First-principles data

Compound, Symmetry, Case, experiment, Method, Remark, Result
NiRhAl₃, #156, -, -, SevenNet-l3i5 (machine-learned potential), without LO-TO splitting, highest-frequency Γ mode without LO–TO splitting 344 cm^-1
Al₄Zr₂C₅, #166, +1.5% biaxial (0001) strain at constant perpendicular cell length, -, PBEsol, -, electronic DOS in a window of about ±0.4 eV centered on the Fermi energy 0.174 states/eV per atom; E_strain 8.033 meV per atom; mean in-plane stress (negative in compression) 7.084 GPa
Si₂CO₆, #5, -, -, PBEsol, -, shortest bond length from O to its first coordination sphere 1.388 Å; distance from O to its farthest first-shell neighbor 1.617 Å
Fe₃NiB₂, #42, uniaxial strain ∥ [001]: -3%, -, PBE, -, electronic DOS in a window of about ±0.2 eV centered on the Fermi energy 0.716 states/eV per atom; electron spin polarization in an energy window around E_F -20.22 %; highest spin magnetic moment among all atomic sites 2.038 Bohr magnetons
Ba₃PbSn₄O₁₂, #25, -, -, PBEsol, doubtful, direction-averaged hole mass m_h (harmonic mean) 2.019 m_0
Cs₂AuBiBr₆, #123, external pressure of 2 GPa, -, r²SCAN, doubtful, electronic DOS in a window of about ±0.2 eV centered on the Fermi energy 0.135 states/eV per atom
AgFeGeO4, P6222, -, -, PBE+U, -, cell volume per atom 16.9 Å^3/atom
Sr2ZrTiO6, P4/mmm, -, -, WC, doubtful: it includes the strain energy of another functional's geometry, heat of formation -3.29 eV atom⁻¹
CoW₃, #225, -, -, MACE-MPA-0 (machine-learned potential), -, cell volume per atom 14.8 Å^3/atom
SrZrTe₃, #194, -, -, PET-OMat-S (machine-learned potential), without LO-TO splitting, highest-frequency Γ mode without LO–TO splitting 223 cm^-1
CoNiPAs, Pmm2, at 16 GPa, -, PBEsol, -, cell volume per atom 11.8 Å^3/atom
Cs₂TiGe₃O₉, #176, -, "a = 7.191, c = 10.36 Å (diffraction)", PBE, -, cell parameter a 7.318 Å; lattice parameter c 10.55 Å; crystal density 4.586 g/cc; average nearest-neighbor distance ⟨d_NN⟩ 1.959 Å; shortest bond length from O to its first coordination sphere 1.743 Å; distance from O to its farthest first-shell neighbor 1.822 Å
MoWO6, P4/mmm, "+1.5% biaxial strain in the (001) plane, other dimensions held", -, HSE06@PBE, -, calculated VBM–CBM gap 1.70 eV
PbHfSi₂O₈, #44, -, -, LDA, -, electron band mass 0.29 m_0
GeSiN₂O, #9, -, -, PBE, -, heat of formation -1.09 eV atom⁻¹
Hg2SSe, P-4m2, -, -, Stillinger-Weber (force field), without LO-TO splitting, highest-frequency Γ mode without LO–TO splitting 338 cm^-1
layered hexagonal AlN, -, +1.5% (101̄0) biaxial strain, unstrained AlN (P63mc): static permittivity = 9, PBEsol, -, static dielectric constant 36.1
t-Se, -, -, volume = 26.10 Å³/atom (diffraction), LDA, doubtful: it relaxed to a cell whose proportions differ from the given one's by over 8%, cell volume per atom 23.6 Å^3/atom
Ga5AlP6, P31m, -, -, PBE, -, calculated minimum direct band gap 1.561 eV
Al₃AsSb₂, #44, -, -, PBE+D3(BJ), -, calculated minimum direct band gap 1.160 eV
CuInS₂, #160, -, -, PBE, doubtful: it includes the strain energy of another functional's geometry, relative energy vs. the I4̄2d polymorph 80.62 meV per atom
ScCu₂InO₄, #164, -2% (0001) biaxial strain, -, PBE, -, electron band mass 0.48 m_0
In₂GaPSb₂, #119, -, -, optB86b-vdW, -, lowest zone-centre optic mode frequency (negative when imaginary) 39.51 cm^-1
MnFeNi₂, #47, -, -, PBEsol, -, cell parameter a 2.483 Å; b 3.542 Å; lattice parameter c 4.960 Å; crystal density 8.685 g/cc; average nearest-neighbor distance ⟨d_NN⟩ 2.466 Å; shortest bond length from Mn to its first coordination sphere 2.480 Å